1. zincblende gallium arsenide, biaxial ε_∥ = -3%, (111) plane: PBE volume 22.6 Å³ per atom [observed: unstrained GaAs (F-43m): volume = 22.59 Å³/atom (diffraction)]
2. RuIr (space group P-6m2): PET-OMAD-S (machine-learned potential) volume 13.7 Å³ per atom